Computed values

| Crystal | Space group | System | Method | Remark | Volume [Å³/atom] | expt. |
|---|---|---|---|---|---|---|
| Ga3InS4 | P3m1 | - | PET-OMat-S+D3(BJ) (machine-learned potential) | - | 22.5 | - |
| Li2O3 | C2/m | - | DFT-PBE | - | 9.6 | - |
| HfSi8Ti2Zr | Amm2 | - | PET-MAD-S 1.6 (machine-learned potential) | - | 15.3 | - |
| Fe2Y | P63/mmc | spins ferromagnetic | DFT-PBE | doubtful | 16.3 | - |
| In4SSe3 | Cm | +3% biaxial strain in the (100) plane | PBE+D3(BJ) | - | 29.5 | - |
| Sc2GaAl2N5 | R-3m | - | PET-MAD-S 1.6+D3(BJ) (machine-learned potential) | - | 9.5 | - |
| InNaO | P4222 | - | DFT-PBE | - | 22.3 | - |
| 2H-CuInO2 | P63/mmc | +3.6% biaxial strain in the (0001) plane | PET-OMAD-S+D3(BJ) (machine-learned potential) | - | 14.0 | unstrained CuInO2 (R-3m): volume = 13.60 Å³/atom (diffraction) |
| RuO4 | P-43n | +1.2% biaxial strain in the (111) plane | rev-vdW-DF2 | - | 15.5 | - |
| TaZrCN | P3m1 | -1.2% uniaxial strain along [1-100] | DFT-PBE | - | 11.9 | - |
| MoNbS4 | P-6m2 | +1% uniaxial strain along [1-100] | GFN1-xTB (tight binding) | - | 17.1 | - |
| Ca2O4Si | P21/c | -3% uniaxial strain along [100] | DFT-PBEsol | - | 13.3 | unstrained Ca2O4Si (P21/c): volume = 12.36 Å³/atom (diffraction) |